DFT results

Compound  Space group  Method  Result  expt.
BaMn$_2$PSb  I4mm  PBEsol+DMFT  highest long-lived on-site d-electron moment in the paramagnetic (PM) phase 2.199 μB; largest instantaneous d-shell magnetic moment 2.781 μB  -
Cr3Si-type triniobium aluminide  -  r2SCAN+SOC  calculated energy gap 0.0 eV  band gap = 0 eV (a metal, no gap)